* monoclinic Mn2Ni3Co [P2/m], fixed CoNi3Al2 cell: SevenNet-l3i5 (machine-learned potential) min. optical phonon freq. at Γ (imag. as negative) 94.50 cm^-1
* rhombohedral HgNa2Rb2As2 [R-3m], fixed K2Na2HgAs2 cell: PBEsol+SOC min. optical phonon freq. at Γ (imag. as negative) 22.83 cm^-1
* trigonal Au2Pt2Mo [P-3m1]: SevenNet-l3i5 (machine-learned potential) min. optical phonon freq. at Γ (imag. as negative) 13.11 cm^-1
* h-BN-type MgO, under 2 GPa: r2SCAN meta-GGA min. optical phonon freq. at Γ (imag. as negative) 291.3 cm^-1, κl,avg (300 K) 89.91 W/(m·K), phonon thermal conductivity perpendicular to the c-axis at 300 K 64.67 W/(m·K), c-axis κ_lat at 300 K 140.4 W/(m·K), directionally averaged lattice thermal conductivity at 300 K without isotope scattering 98.03 W/(m·K) [measured: MgO (Fm-3m) at ambient pressure: thermal conductivity 42 W/(m K) (298 K), thermal conductivity 36 W/(m K) (filler material), thermal conductivity 52 W/(m K) (300 K, handbook value)]
* trigonal IrLiRb2I6 [P-3m1], under 4 GPa: optB88-vdW min. optical phonon freq. at Γ (imag. as negative) -30.08 cm^-1
* Fr5CuO2Te [P4/mmm], -3% biaxial strain in the (110) plane, other dimensions held: r2SCAN meta-GGA min. optical phonon freq. at Γ (imag. as negative) 26.02 cm^-1
* Ta4Au [Fmmm]: r2SCAN meta-GGA min. optical phonon freq. at Γ (imag. as negative) 30.24 cm^-1
* monoclinic AlCuSe2 [Pm], under 0.5 GPa: vdW-DF2 min. optical phonon freq. at Γ (imag. as negative) 17.93 cm^-1